Simulation summary

With HSE06, we obtain for Bi₂Te₃ in C2/m a theoretical band gap of 0.93 eV. In the lab, Bi2Te3 (rhombohedral tetradymite, R-3m) shows a band gap of 0.15 eV (spectroscopy).
With r2SCAN+rVV10, we obtain for C₁₆H₁₀BrNO₂ in P-1 a theoretical band gap of 2.46 eV.